formula, symmetry, system, expt., functional, remark, result
AlSr2SbO6, "Fm-3m, #225", uniaxially strained by +0.75% along [110], -, PBE+D4, doubtful, hole mass (harmonic mean over directions) 0.967 m_e
NiCo3Fe4, "Cmmm, #65", (001) in-plane biaxial strain of -1.5%, -, PBE, -, density of states within about 0.2 eV of the Fermi level 1.024 states/eV per atom; spin polarisation near the Fermi level -72.53 %; largest spin moment on one atom 2.663 μB
pre-perovskite PbTiO3, I4/m, -, "PbTiO3 (macedonite, P4mm): formation enthalpy = -2.4847 eV/atom (298.15 K)", r2SCAN, doubtful: it includes the strain energy of another functional's geometry, formation energy -2.52 eV/atom
CdHF, "F-43m, #216", -, -, PBE, -, lattice constant a 5.374 Å; density 5.666 g/cm³; mean distance to the nearest neighbour 2.327 Å
Al3In3PAs5, "Cm, #8", uniaxially strained by -4.5% along [001], -, HSE06@PBE, -, computed smallest direct gap 1.312 eV
AlN (aluminum nitride), -, -, -, r2SCAN, -, lowest optical phonon at the zone centre (negative if imaginary) 249.3 cm⁻¹
WHfO4, "Pc, #7", uniaxially strained by +3% along [001], -, PBE, -, "density of states within about 0.4 eV of the Fermi level 0.355 states/eV per atom; energy relative to the unstrained cell 7.301 meV/atom; uniaxial stress, positive in tension 7.251 GPa"
ScNbO4 (scandium niobate), "P-4m2, #115", -, "ScNbO4 (P2/c): optical gap = 4.8 eV (from a fit with excitons, not a Tauc plot, at room temperature, by diffuse reflectance, on a powder)", GW (G0W0@PBE), -, computed smallest direct gap 3.108 eV
KGaSe2, I-42d, +2.4% biaxial strain in the (001) plane, -, HSE06@PBE, -, computed smallest direct gap 2.385 eV
MnCoAgSn, F-43m, -0.8% uniaxial strain along [111], -, LDA, -, net magnetic moment 0.97 μB/atom
w-boron nitride, "P6_3mc, #186", (0001) in-plane biaxial strain of -2.25%, "BN (hexagonal layered, P63/mmc): smallest direct gap = 6.36 eV (film, 300 K, photocurrent excitation spectroscopy)", PBEsol, -, computed smallest direct gap 7.964 eV
SnMg2GeO6, "R3, #146", (11-20) in-plane biaxial strain of +2%, -, MACE-MPA-0 (machine-learned potential), -, volume 11.0 Å³/atom
delta′-niobium nitride, "P6_3/mmc, #194", -, volume = 10.55 Å³/atom (diffraction), PET-OMat-S (machine-learned potential), -, volume 11.1 Å³/atom
ZrAl2 (zirconium dialuminide), "Fd-3m, #227", -, "ZrAl2 (C14, MgZn2 type Laves phase, P63/mmc): density = 4.56 g/cm³ (calculated from X-ray cell)", PBE, -, density 4.526 g/cm³; mean distance to the nearest neighbour 2.814 Å; lattice constant a 7.525 Å; mean distance from the Zr site to its 16 nearest neighbours 3.154 Å
AlKSTe, "Pmm2, #25", -, -, r2SCAN, -, longest distance from K to its first shell of neighbours 3.376 Å
L10 PtPd, P4/mmm, +1.5% biaxial strain in the (001) plane, -, PBE, -, "density of states within about 0.2 eV of the Fermi level 1.864 states/eV per atom; mean Fermi velocity 3.228 10⁵ m/s; energy relative to the unstrained cell 3.813 meV/atom; mean in-plane stress, positive in tension 2.653 GPa"
WO3 (tungsten trioxide), "Pm-3m, #221", -, "WO3 (P21/c): smallest direct gap = 3.5 eV (direct optical gap, photoelectrochemical)", rSCAN, -, computed smallest direct gap 1.966 eV
SbGaNP, "Pm, #6", uniaxially strained by -0.75% along [001], -, PBEsol, -, longest distance from N to its first shell of neighbours 2.322 Å; mean transverse strain 0.230 %
V2TiWO8, "P2/m, #10", uniaxially strained by -3% along [001], -, MACE-MPA-0 (machine-learned potential), -, "energy relative to the unstrained cell 3.789 meV/atom; uniaxial stress, positive in tension -3.531 GPa"
Ni2GeSi, "P2_1/m, #11", (001) in-plane biaxial strain of -2%, -, PBE, -, density of states within about 0.4 eV of the Fermi level 0.305 states/eV per atom
ScInN2, "P3m1, #156", -, -, PET-MAD-S 1.6 (machine-learned potential), -, shear modulus (Hill average) 47.28 GPa; Young's modulus (Hill average) 126.7 GPa; elastic constant C11 221.4 GPa; elastic constant C12 115.7 GPa; elastic constant C13 106.0 GPa; elastic constant C33 137.7 GPa
K2Te (potassium telluride), "Fm-3m, #225", pressurized to 2 GPa, K2Te (Fm-3m) at ambient pressure: volume = 46.50 Å³/atom (diffraction), CHGNet 0.3.0 (machine-learned potential), -, volume 41.4 Å³/atom
GePbCSn, P3m1, +1.5% biaxial strain in the (0001) plane, -, RPBE, doubtful, density of states within about 0.2 eV of the Fermi level 0.267 states/eV per atom; mean Fermi velocity 3.152 10⁵ m/s
Pt3Ga2Sn2, Cm, -, -, PBE, -, mean distance from the Pt site to its first shell of neighbours 2.792 Å
Al2PAs, "R3m, #160", -, -, PET-OMat-S+D3(BJ) (machine-learned potential), without LO-TO splitting, highest zone-center phonon frequency 425 cm-1
Si2GeO6, "C222, #21", (100) in-plane biaxial strain of +3%, -, CHGNet 0.3.0 (machine-learned potential), -, volume 15.4 Å³/atom
Cu2CoSnS4 (copper cobalt tin sulfide), "Fmm2, #42", (001) in-plane biaxial strain of +1%, -, PET-OMat-S+D3(BJ) (machine-learned potential), -, "energy relative to the unstrained cell 0.906 meV/atom; mean in-plane stress, positive in tension 0.786 GPa"
Rh3LaSi2, "P6/mmm, #191", -, -, vdW-DF, doubtful, density of states within about 0.2 eV of the Fermi level 0.270 states/eV per atom
Co3MnNb2, "P6_3/mmc, #194", -, -, rSCAN, -, density of states within about 0.4 eV of the Fermi level 1.186 states/eV per atom; spin polarisation near the Fermi level -3.99 %; largest spin moment on one atom 2.312 μB
MoTi, "R-3m, #166", pressurized to 6 GPa, -, PBEsol, -, density of states within about 0.2 eV of the Fermi level 1.223 states/eV per atom; mean Fermi velocity 4.378 10⁵ m/s
In4AlP4Sb, Cm, -, -, PBEsol+D3, -, volume 25.9 Å³/atom
Ga2InLi3S6, -, nanosheet, -, r²SCAN+rVV10, -, electron affinity 4.36 eV